Computed values

[DFT (PBEsol)] L10 AuCu in P4/mmm: volume = 14.2 Å³ per atom [lab value: volume = 14.39 Å³/atom (diffraction)]
[PET-OMat-S+D3(BJ) (machine-learned potential)] Hf2Ni2GaBi in P-4m2: energy of formation = -0.47 eV per atom
[r2SCAN+rVV10] CoGaAl2 in Cmcm, -1% biaxial strain in the (010) plane: volume = 13.5 Å³ per atom
[DD-r2SCANH] Zr4Se2TeS5 in Cm: calculated smallest direct gap = 1.029 eV
[mTASK] KAlSe2 in I-42d: calculated smallest direct gap = 5.749 eV
[PET-OMAD-S (machine-learned potential)] PtPd8 in I4/mmm: elastic constant C44 = 68.25 GPa, Poisson's ratio (Hill average) = 0.411, longitudinal speed of sound in a polycrystal = 4.486 km/s, transverse speed of sound in a polycrystal = 1.743 km/s, elastic Debye temperature = 240.9 K
[DSH] SiSeS in Pbcm, Pbcm order with 33% unlike pairs: calculated smallest direct gap = 4.527 eV
[MACE-MPA-0 (machine-learned potential)] CsMnCoCl6 in P312: shear modulus (Hill average) = 6.70 GPa, Young's modulus (Hill average) = 17.69 GPa, elastic constant C11 = 33.39 GPa, elastic constant C12 = 17.87 GPa, elastic constant C13 = 6.89 GPa, elastic constant C33 = 23.37 GPa
[DFT (PBEsol)] GaAl3As4 in R3m, -2% biaxial strain in the (0001) plane (remark: without LO-TO splitting): top optical phonon = 385 cm⁻¹
[RPA@r2SCAN] AlSbSe2Te in P3m1: energy of formation = -0.54 eV per atom
[DFT (PBEsol)] LaPbHfAs3 in P21/m: mean distance from the Pb site to its 8 nearest neighbours = 3.139 Å
[DFT (PBEsol)] ScMn2 in Fd-3m: volume = 13.4 Å³ per atom